With PBE, we obtain for a nanosheet of ZnGeCl6 a mean nearest-neighbour distance of 2.354 Å, a thickness between the outermost atoms of 2.723 Å, a cell length a of 6.192 Å and a mean Cl-site bond distance (CN = 2) of 2.408 Å. With PET-OMat-S (machine-learned potential), we obtain for the cadmium copper phosphide Cd3Cu3P4 in P-42m a frequency of the lowest Γ-point optical mode (negative values denote imaginary frequencies) of 37.08 cm^-1. Calculations on HgTe in P3221 with PET-OMat-S+D3(BJ) (machine-learned potential) (remark: without LO-TO splitting) yield an ω_max(Γ) of 167 cm^-1. As measured, HgTe (zinc blende, F-43m) has a highest zone-centre phonon of 116 cm⁻¹ (film, 1.5 K, resonant Raman scattering). Calculations on NiAs-type CrTe with PBE (remark: not the ground state) yield a cell length a of 4.147 Å, a lattice parameter c of 6.002 Å, a ρ_calc of 6.673 g/cm³, a mean nearest-neighbour distance of 2.825 Å, a distance from chromium to the closest atom in its first coordination shell of 2.825 Å and a distance from chromium to the furthest atom in its first coordination sphere of 3.001 Å. As measured, it has a = 4.005, c = 6.242 Å (B8_1).